Computed values

[r²SCAN] Mg2InSbN4 in Pmn21: formation energy = -0.45 eV per atom
[HSE06] Ca1 Ge2 O5 in P-1, No. 2: volume = 11.4 Å³ per atom [measured: volume 11.35 Å³/atom (diffraction)]
[r²SCAN] Bi1 Ga1 Sn2 in R3m, No. 160: formation energy = 0.01 eV per atom
[HSE06] Ca2 N4 Sr1 W1 in Pbca, No. 61: calculated least direct gap = 3.73 eV, calculated band gap with spin-orbit coupling = 3.70 eV, density = 5.07 g/cm³, energy above competing phases = -3 meV/atom